DFT results

According to r2SCAN, In2O (space group I41/acd) has a total magnetic moment per atom of 0.00 μB per atom.
According to r2SCAN, V2P (space group Amm2) has a formation energy from the elements of -0.86 eV atom⁻¹.
According to r2SCAN+U, Al2InO6Ti (space group #2) (remark: the magnetic order is undecided) has a max. atomic moment of 0.71 Bohr magnetons, a net magnetization of 0.10 T and a ferromagnetic stabilization energy relative to the lowest competing magnetic order of 0.0 meV per magnetic atom.
At the r2SCAN level, In3C2 (space group P321) shows a mean atomic volume of 21.0 Å3/atom.
When AgF4Na (I4/mcm) is measured, the volume is 13.50 Å³/atom (diffraction). According to r2SCAN, AgF4Na (space group #52) has a mean atomic volume of 14.4 Å3/atom.
According to r2SCAN, CaRu2Se5 (space group #31) (spin polarisation off) has a mean atomic volume of 20.2 Å3/atom.
At the HSE06 with spin-orbit coupling level, PbSnSe2 (space group R-3m) shows a difference between the direct and fundamental band gaps (HSE06+SOC) of 0.00 eV, a decrease in the HSE06 bandgap on including SOC of -0.01 eV and a HSE06 gap w/o SOC of 0.13 eV.
At the r2SCAN level, the (10-11) facet of Co3HfMn3Ni (space group #166) shows a specific surface energy of 2.33 J m-2.